Q: What does PET-MAD give for the (0001) face of hexagonal AlB$_{2}$ (P6/mmm)?
A: The transition-state energy for splitting H2 by a learned potential, which relaxed the structures is 0.37 eV and the energy of H2's fragments side by side by a learned potential, which relaxed the structures is -1.57 eV.

Q: What does DFT (r2SCAN) give for the (001) surface of La2Ru2Al (P4/mbm)?
A: The surface energy is 0.78 J/m2.

Q: What does DFT (r2SCAN) give for ZrOSe (P4/nmm)?
A: The magnetic moment is 0.00 μB/atom.

Q: What does RPBE give for the (210) face of orthorhombic PaIrZn (Pnma)?
A: The adsorption energy of C by RPBE is 2.02 eV.

Q: What does DD-RSH-CAM with spin-orbit coupling give for Li2ZnCl4 (Cmmm)?
A: The calculated band gap is 7.98 eV.

Q: What does DFT (r2SCAN) give for trigonal NaBaLaCl$_{6}$ (P3)?
A: The volume is 26.2 Å³/atom.

Q: What does r²SCAN+rVV10 give for PdTlPbBi (Cmc21)?
A: The formation energy is -0.16 eV/atom.

Task: estimate the vdW-DF3-opt2 result for orthorhombic LaThTe$_{6}$ (Amm2).
Answer: volume 31.6 Å³/atom

Q: What does vdW-DF-cx give for trigonal LaInI (P$\bar{3}$m1)?
A: The volume is 35.6 Å³/atom.

Q: What does DFT (r2SCAN) give for Mg5OsP2H6 (R-3m)?
A: The formation energy is -0.49 eV/atom.

Task: estimate the hybrid DFT (HSE06) result for rhombohedral LiSbO$_{3}$ (R$\bar{3}$).
Answer: calculated band gap 4.90 eV

Task: estimate the r²SCAN+rVV10 result for monoclinic CsBaInTe$_{3}$ (C2/m).
Answer: density 4.83 g/cm³ and cohesive energy 3.46 eV/atom

Q: What does DFT (r2SCAN) give for tetragonal RbLaMo$_{2}$O$_{8}$ (I$\bar{4}$)?
A: The formation energy is -2.62 eV/atom.

Task: estimate the DFT (r2SCAN) result for the (0001) face of α-Ti (P6$_{3}$/mmc).
Answer: work function 4.52 eV
Experimentally, it has a work function of 4.6 eV ((0001) face).

Task: estimate the r²SCAN+rVV10 result for orthorhombic TlVO$_{3}$ (Pbcm).
Answer: formation energy -2.12 eV/atom

Q: What does hybrid DFT (HSE06) give for tetragonal Rb$_{2}$CF$_{6}$ (I$\bar{4}$2m)?
A: The calculated least direct gap is 6.95 eV.

Q: What does DFT (PBE) give for the (101) face of tetragonal ScZr$_{3}$ (I4/mmm)?
A: The surface energy is 1.51 J/m2.

Task: estimate the r²SCAN+rVV10 result for spinel MgAl$_{2}$S$_{4}$.
Answer: volume 18.7 Å³/atom
When MgAl2S4 (Pnma) is measured, the volume is 19.10 Å³/atom (diffraction).

Task: estimate the DFT (r2SCAN) result for cubic CoNiP (F$\bar{4}$3m).
Answer: formation energy -0.51 eV/atom

Task: estimate the DFT (PBE) result for cubic YScAg$_{2}$ (Fm$\bar{3}$m).
Answer: density 6.50 g/cm³, cohesive energy 3.64 eV/atom and states at Fermi level 0.74 per eV per atom

Q: What does hybrid DFT (HSE06) give for LiPbP3O9 (P-1)?
A: The formation energy is -2.20 eV/atom.

Task: estimate the PBE (216 sites) and PyCCE result for the negatively charged NV center in diamond with back-site silicon, a strain of (0%, 0%, +1%) and isotopic abundances of 0.53% ¹³C and 10% ²⁹Si.
Answer: contact coupling a of ¹³C at C1 128 MHz, nuclear memories per centre 0.278, Ramsey time T2* 3.68 µs and Hahn-echo time T2 1.84 ms

Task: estimate the r²SCAN+rVV10 result for Li3AgRe4O8F16 (P1).
Answer: volume 12.8 Å³/atom

Q: What does DFT (r2SCAN) give for La2PO2 (Cmce)?
A: The formation energy is -2.92 eV/atom.